DFT results

| formula | space group | case | theory | remark | result | experiment |
|---|---|---|---|---|---|---|
| monoclinic OsFeSb3As | Pm | - | PBEsol | - | density of states within about 0.4 eV of the Fermi level 0.440 states/eV per atom | - |
| MgBe4Au3 | R3 | - | PBE | - | density of states within about 0.4 eV of the Fermi level 0.211 states/eV per atom | - |
| pyrite-type CuS2 | - | - | MS2 | - | density of states within about 0.4 eV of the Fermi level 0.508 states/eV per atom | - |
| trigonal PtSeTe | P3m1 | neutral Te on the Pt site, periodic cell with 27 atoms | PBEsol | - | density of states within about 0.4 eV of the Fermi level 0.361 states/eV per atom | - |
| cubic Fe | Fm-3m | - | PBEsol | doubtful | density of states within about 0.4 eV of the Fermi level 1.647 states/eV per atom; Drude plasma energy (mean over directions) 8.522 eV; resistivity times mean free path, ρλ (mean over directions) 3.079 10⁻¹⁶ Ω m² | Fe (Im-3m): plasma energy = 4.09 eV (Drude fit by eye to infrared optical constants) |
| Pt3PdSi4 | Pm | neutral Si vacancy (site 1 of 4), 32-atom cell | PBEsol | - | density of states within about 0.4 eV of the Fermi level 0.237 states/eV per atom | - |
| CaCu5-type LaCu5 | P6/mmm | neutral Cu self-interstitial, periodic cell with 36 atoms | r²SCAN | - | density of states within about 0.4 eV of the Fermi level 0.526 states/eV per atom | - |
| orthorhombic Mg4Cr4P4BrCl3 | Imm2 | - | PBEsol | - | density of states within about 0.4 eV of the Fermi level 0.374 states/eV per atom; spin polarisation near the Fermi level 98.82 %; largest spin moment on one atom 3.560 μB; energy of mixing from MgCrPBr and MgCrPCl in the Pmm2 structure 1.891 meV/atom | - |
| trigonal Hf3CN2 | P-3m1 | - | SCAN | - | density of states within about 0.4 eV of the Fermi level 0.260 states/eV per atom | - |
| tetragonal HfTa2C3 | I4/mmm | Mo atom occupying a Hf lattice site, sublattice concentration 1/5 | LDA | - | density of states within about 0.4 eV of the Fermi level 0.311 states/eV per atom | - |
| C15 ZrZn2 | - | Y atom occupying a Zr lattice site, sublattice concentration 1/8 | LDA | - | density of states within about 0.4 eV of the Fermi level 0.950 states/eV per atom | - |
| A15 Mo3Ge | - | Ga atom occupying a Ge lattice site, Ga doping level: 25% | SCAN | - | density of states within about 0.4 eV of the Fermi level 0.479 states/eV per atom | - |
| NbAl12 | Im-3 | - | PBE | doubtful | density of states within about 0.4 eV of the Fermi level 0.467 states/eV per atom | - |
| ullmannite-type PdSbS | - | Pb atom occupying a Sb lattice site, sublattice concentration 1/8 | r²SCAN | - | density of states within about 0.4 eV of the Fermi level 0.383 states/eV per atom | - |
| hexagonal MgY2C2 | P-6m2 | In atom occupying a Mg lattice site, sublattice concentration 1/7 | r²SCAN | doubtful: the average over energy may be far from the value at the Fermi level itself, and can even change the other way | density of states within about 0.4 eV of the Fermi level 0.168 states/eV per atom | - |
| orthorhombic HfTiN | Cmmm | Na atom occupying a Hf lattice site, sublattice concentration 1/8 | r²SCAN | - | density of states within about 0.4 eV of the Fermi level 0.462 states/eV per atom | - |
| tetragonal Ru2Ir2CuAl3 | I-4m2 | Ge atom occupying an Al lattice site (site 2 of 2), Ge doping level: 16.7% | PBEsol | doubtful | density of states within about 0.4 eV of the Fermi level 0.665 states/eV per atom | - |
| δ-TiH2 | Fm-3m | Pb substituting for Ti, 1 in 8 | TPSS | - | density of states within about 0.4 eV of the Fermi level 0.473 states/eV per atom | - |
| tetragonal ZrCuSiAs | P4/nmm | - | LDA | - | density of states within about 0.4 eV of the Fermi level 0.203 states/eV per atom | - |
| orthorhombic Fe3CoB4 | Amm2 | Ni atom occupying a Fe lattice site (site 1 of 2), sublattice concentration 1/9 | PBEsol | - | density of states within about 0.4 eV of the Fermi level 0.693 states/eV per atom; spin polarisation near the Fermi level -32.86 %; net spin moment of the cell 6.01 μB; largest spin moment on one atom 0.867 μB | - |
| rhombohedral SnCoO2 | R-3m | Sb atom occupying a Sn lattice site, sublattice concentration 1/7 | PBE | - | density of states within about 0.4 eV of the Fermi level 0.333 states/eV per atom | - |
| trigonal LiTi3S6 | P-3m1 | - | LDA | - | density of states within about 0.4 eV of the Fermi level 0.361 states/eV per atom | - |
| monoclinic W4Mo2Ir3Ag3 | Pm | neutral Ag on the Ir site (next to 2 Ag, 2 Ir, 4 Mo and 4 W), periodic cell with 24 atoms | PBEsol | - | density of states within about 0.4 eV of the Fermi level 0.647 states/eV per atom | - |
| monoclinic NbPS | C2/m | - | PBEsol | doubtful: the average over energy may be far from the value at the Fermi level itself, and can even change the other way | density of states within about 0.4 eV of the Fermi level 0.518 states/eV per atom | - |
| SrIr2 | Fd-3m | Ni substituting for Ir, 1 in 16 | PBEsol | - | density of states within about 0.4 eV of the Fermi level 0.971 states/eV per atom | - |
| orthorhombic ReBiO4 | Cmcm | - | LDA | doubtful | density of states within about 0.4 eV of the Fermi level 0.237 states/eV per atom | - |
| palladosilicide (Pd2Si) | - | Al atom occupying a Si lattice site (site 2 of 2), Al doping level: 16.7% | PBE+D2 | - | density of states within about 0.4 eV of the Fermi level 0.295 states/eV per atom | - |
| trigonal MoP | P3m1 | S atom occupying a P lattice site, sublattice concentration 1/18 | PBEsol | - | density of states within about 0.4 eV of the Fermi level 0.380 states/eV per atom | - |
| trigonal IrAl | P3m1 | neutral interstitial C, (0001)-oriented, in-plane biaxial strain of -3%, supercell size 32 atoms | PBE | - | density of states within about 0.4 eV of the Fermi level 0.464 states/eV per atom | - |
| trigonal CoAg3Al6 | P3m1 | - | LAK | - | density of states within about 0.4 eV of the Fermi level 0.216 states/eV per atom | - |
| rhombohedral In2PSb | R3m | - | PBE | - | density of states within about 0.4 eV of the Fermi level 0.059 states/eV per atom | - |
| CdSnPBi | R3m | - | PBE | - | density of states within about 0.4 eV of the Fermi level 0.087 states/eV per atom | - |